How well do first-principles methods describe perovskite SrIrO3?

Bulk modulus
- experiment: 187.1 GPa
- calculated, r²SCAN: 189 GPa
- calculated, GGA-PBEsol: 192 GPa

Band gap
- experiment: 0 eV (a metal, no gap)
- calculated, MS-B86bl: 0.00 eV
- calculated, r²SCAN: 0.00 eV
- calculated, GGA-PBEsol: 0.00 eV
- calculated, GGA-PBE: 0.00 eV
- calculated, HSE: 0.00 eV
- calculated, MS1: 0.00 eV
- calculated, r2SCAN+SOC: 0.00 eV
- calculated, LDA: 0.00 eV